Simulation summary

1. half-Heusler MnPtSn [F-43m]: r2SCAN volume 19.9 Å³ per atom [experiment: volume = 20.47 Å³/atom (diffraction)]
2. As2Se3 [#166]: PBE+D4 volume 22.4 Å³ per atom [experiment: As2Se3 (P21/c): volume = 25.62 Å³/atom (diffraction)]